1. AlBAs2 (P-4m2): MS2 hole mass (harmonic mean over directions) 0.265 m_e
2. hexagonal diamond Si: GW (G0W0 from LDA) calculated band gap 1.0 eV [measured: band gap 1.2 eV (4-layer polytype, optical transmission)]
3. ordered In0.25Al0.75P (P-4m2): PET-OMat-S (machine-learned potential) mean lattice thermal conductivity at 300 K 28.60 W/(m K), lattice thermal conductivity across the c axis at 300 K 34.79 W/(m K), lattice thermal conductivity along the c axis at 300 K 16.22 W/(m K), mean lattice thermal conductivity at 300 K with a single isotope of each element 28.65 W/(m K)
4. Mg2SiO4 (Fd-3m), +0.8% biaxial strain in the (001) plane: PET-MAD-S 1.6 (machine-learned potential) energy relative to the unstrained cell 1.323 meV/atom, mean in-plane stress, positive in tension 2.809 GPa
5. K2NiF4-type SnBa2O4, +1.6% uniaxial strain along [001], other dimensions held: rigid-ion Morse (force field) energy relative to the unstrained cell 2.249 meV/atom, uniaxial stress, positive in tension 2.667 GPa
6. VHfGe2 (P4/mmm): DFT (PBEsol) (remark: not the ground state) volume 18 Å³ per atom
7. La2O2Te (I4/mmm), +3% biaxial strain in the (001) plane: DFT (PBEsol) strain normal to the (001) plane -2.468 %
8. WNbMo2 (Fm-3m): MACE-MPA-0 (machine-learned potential) formation energy -0.1 eV per atom